{"compound": "GeSi2", "space_group": "P-1, No. 2", "system": "neutral Si vacancy (site 3 of 4), 24-atom cell, Ge-rich", "method": "MACE-MPA-0 (machine-learned potential)", "defect formation energy [eV]": 2.07}
{"compound": "In4Sb3As", "space_group": "P3m1, No. 156", "system": "Ru substitutional on In (site 4 of 4), 1 in 16", "method": "DFT (PBEsol)", "lattice constant a [Å]": 4.508, "lattice constant c [Å]": 14.76, "mean distance from the doped site to its 4 nearest neighbours [Å]": 2.486, "change in volume per atom [%]": -1.617}
{"compound": "Sn4Se5S3", "system": "freestanding sheet", "method": "PET-OMat-S (machine-learned potential)", "remark": "doubtful: the cell and its end members may not have kept one structure", "energy of mixing from SnSe2 and SnS2 as such sheets [meV/atom]": 6.578}
{"compound": "Ni3Cd2Sn2", "space_group": "C2/m, No. 12", "method": "PET-OMat-S (machine-learned potential)", "energy of formation [eV/atom]": -0.07}
{"compound": "Sc3InN4", "space_group": "R-3m", "system": "neutral N vacancy (next to 3 In and 3 Sc), 32-atom cell", "method": "DFT (PBEsol)", "mean outward shift of the defect site's first shell of neighbours [Å]": 0.034, "largest shift of a host atom [Å]": 0.085}
{"compound": "Y2InGaO6", "space_group": "R3, No. 146", "method": "DFT (PBEsol)", "remark": "doubtful", "hole mass (harmonic mean over directions) [m_e]": 2.612}
{"compound": "PdAu", "space_group": "R-3m", "system": "neutral Pd-on-Au antisite, 32-atom cell", "method": "rVV10", "remark": "doubtful", "density of states within about 0.4 eV of the Fermi level [states/eV per atom]": 0.727}
{"compound": "TiMoAl4", "space_group": "P2/m", "system": "(100) surface, 18.3 Å film", "method": "DFT (PBE)", "calculated band gap [eV]": 0.00}
{"compound": "ZrSn3O8", "space_group": "I-42m, No. 121", "method": "MACE-MPA-0+D3(BJ) (machine-learned potential)", "volume [Å³/atom]": 11.7}
{"compound": "EuCuAs", "space_group": "P63/mmc, No. 194", "method": "DFT (r2SCAN)", "largest spin moment on one atom [μB]": 6.492, "expt.": "ordered moment = 6.95 μB (hexagonal BeZrSi-type, for Eu, 1.5 K, powder neutron diffraction)"}
{"compound": "GaInO3(0001)", "space_group": "R-3, No. 148", "system": "14.1 Å film", "method": "DFT-LDA", "electron affinity [eV]": 4.79}
{"compound": "GeP", "system": "Si substitutional on P (site 1 of 3) in a sheet, 1 in 18", "method": "DFT (PBE)", "remark": "doubtful", "electron affinity [eV]": 5.34}
{"compound": "V2FePd", "space_group": "P4/mmm, No. 123", "method": "PET-OMat-S (machine-learned potential)", "volume [Å³/atom]": 13.0}
{"compound": "Fe4N", "space_group": "Pm-3m", "system": "O substituting for N, 25% O", "method": "DFT (PBEsol)", "remark": "doubtful", "spin polarisation near the Fermi level [%]": -44.70}
{"compound": "Sn3N2P2", "space_group": "P21/m, No. 11", "system": "S substitutional on P (5-fold site), 1 in 8", "method": "DFT (PBEsol)", "lattice constant a [Å]": 8.237, "lattice constant b [Å]": 3.933, "lattice constant c [Å]": 9.374, "mean distance from the doped site to its 5 nearest neighbours [Å]": 2.774, "change in volume per atom [%]": 1.157}
{"compound": "cassiterite (SnO2)", "system": "neutral O vacancy, 24-atom cell, Sn-rich", "method": "DFT (PBEsol)", "defect formation energy [eV]": 1.51}
{"compound": "Pd6GeSi2(10-10)", "space_group": "P-62m, No. 189", "system": "22.7 Å film", "method": "DFT (PBEsol)", "surface energy [J/m2]": 1.69}
{"compound": "Sc2O3", "space_group": "P-3m1, No. 164", "system": "N substitutional on O (6-fold site), 11.1% N", "method": "DFT (PBEsol)", "lattice constant a [Å]": 3.363, "lattice constant c [Å]": 5.534, "mean distance from the doped site to its 6 nearest neighbours [Å]": 2.385, "change in volume per atom [%]": 0.669}
{"compound": "InGaAl2O6", "space_group": "R3, No. 146", "system": "neutral In-on-Ga antisite, 40-atom cell, from the pure elements", "method": "SevenNet-0 (machine-learned potential)", "defect formation energy [eV]": 1.12}
{"compound": "wurtzite MgO", "space_group": "P63mc", "system": "(11-20) surface, 5.0 Å film", "method": "revPBE+D3(BJ)", "ionization energy [eV]": 5.02, "expt.": "MgO (Fm-3m): ionisation energy = 6.7 eV (MIES)"}
{"compound": "Ca2N(11-20)", "space_group": "R-3m, No. 166", "system": "3.6 Å film", "method": "DFT (PBE)", "remark": "doubtful", "density of states within about 0.2 eV of the Fermi level [states/eV per atom]": 0.351}
{"compound": "Ni2As", "space_group": "P-62m, No. 189", "method": "MACE-MPA-0 (machine-learned potential)", "bulk modulus [GPa]": 155}
{"compound": "Sb2O2BrI", "space_group": "P4mm, No. 99", "system": "freestanding sheet, 1 layer", "method": "RPBE+D3", "hole mass (harmonic mean over directions) [m_e]": 0.410}
{"compound": "Y3ScCu4", "space_group": "Im-3m, No. 229", "system": "Ca substitutional on Sc, 1 in 4", "method": "RPBE", "density of states within about 0.4 eV of the Fermi level [states/eV per atom]": 0.748}
{"compound": "Al5P2As3", "space_group": "R3m, No. 160", "method": "DFT (PBE)", "calculated smallest direct gap [eV]": 2.030}
{"compound": "GeSSe", "space_group": "P3m1, No. 156", "method": "PET-MAD-S 1.6+D3(BJ) (machine-learned potential)", "energy of formation [eV/atom]": -0.26}
{"compound": "ScNiSi(010)", "space_group": "Pnma, No. 62", "system": "6.0 Å film", "method": "DFT (PBE)", "surface energy [J/m2]": 1.87}
{"compound": "SnSi3Ge4", "space_group": "P3m1, No. 156", "system": "neutral Sn self-interstitial, 32-atom cell", "method": "r2SCAN+rVV10", "density of states within about 0.4 eV of the Fermi level [states/eV per atom]": 0.118}
{"compound": "WSBr(001)", "space_group": "F-43m, No. 216", "system": "15.1 Å film", "method": "PW91", "remark": "doubtful: it includes the strain energy of another functional's geometry", "surface energy [J/m2]": 0.32}
{"compound": "Zn2SiO4(010)", "space_group": "Pbam, No. 55", "system": "14.0 Å film", "method": "PBE0", "ionization energy [eV]": 6.97}
{"compound": "C49 TiSi2", "method": "DFT-LDA", "lattice constant a [Å]": 3.488, "lattice constant b [Å]": 13.26, "lattice constant c [Å]": 3.530, "density [g/cm³]": 4.231, "mean distance to the nearest neighbour [Å]": 2.466, "shortest distance between two atoms [Å]": 2.373, "expt.": "density = 3.85 g/cm³ (C49, X-ray); TiSi2 (Cmcm): a = 3.55, b = 13.49, c = 3.55 Å (film, X-ray diffraction, on the paper's own axes)"}
{"compound": "Si3CGe2", "space_group": "P3m1", "system": "under +2.25% of biaxial strain in the (0001) plane (on the ordered crystal's own axes)", "method": "DFT-LDA", "density of states within about 0.4 eV of the Fermi level [states/eV per atom]": 0.130}